First-principles data

crystal; symmetry; theory; result; experimental value
CsAg3S2; C2/m; hybrid DFT (HSE06); "calculated Eg^dir 1.33 eV; bandgap calculated with spin–orbit coupling (SOC) 1.30 eV"; -
C4H4ClCuN2S; P-1; r²SCAN+rVV10; calculated Eg^dir 1.15 eV; -
Cs2NiF5; P4/mmm; hybrid DFT (HSE06); calculated Eg^dir 3.71 eV; -
C13H15Cl2NO3Ru; P-1; hybrid DFT (HSE06); "calculated Eg^dir 3.99 eV; bandgap calculated with spin–orbit coupling (SOC) 3.90 eV"; -
monoclinic EuNbO4; -; hybrid DFT (HSE06); calculated Eg^dir 3.32 eV; optical gap 4.73 eV (from a fit that allows for excitons, at an unstated temperature, by diffuse reflectance, on a powder)
Rb4Mg3Br10; I4/mmm; hybrid DFT (HSE06); "calculated Eg^dir 4.70 eV; bandgap calculated with spin–orbit coupling (SOC) 4.20 eV"; -
GeOSe; Cc; hybrid DFT (HSE06); "calculated Eg^dir 3.44 eV; bandgap calculated with spin–orbit coupling (SOC) 2.80 eV"; -
K6IBr3Cl2; C2/m; hybrid DFT (HSE06); "calculated Eg^dir 5.39 eV; bandgap calculated with spin–orbit coupling (SOC) 5.17 eV; calculated minimum vertical band gap in the presence of SOC 5.17 eV"; -
KCrS3; Immm; hybrid DFT (HSE06); "calculated Eg^dir 2.10 eV; bandgap calculated with spin–orbit coupling (SOC) 1.87 eV"; -
Rb3NaMg2Br8; P-3m1; hybrid DFT (HSE06); "calculated Eg^dir 5.31 eV; bandgap calculated with spin–orbit coupling (SOC) 5.19 eV; calculated minimum vertical band gap in the presence of SOC 5.19 eV"; -
TaPCl10; P-1; hybrid DFT (HSE06); "calculated Eg^dir 3.94 eV; bandgap calculated with spin–orbit coupling (SOC) 3.86 eV; calculated minimum vertical band gap in the presence of SOC 3.90 eV"; -
MgAuO2; P-1; hybrid DFT (HSE06); "calculated Eg^dir 2.33 eV; bandgap calculated with spin–orbit coupling (SOC) 1.98 eV; calculated minimum vertical band gap in the presence of SOC 2.28 eV"; -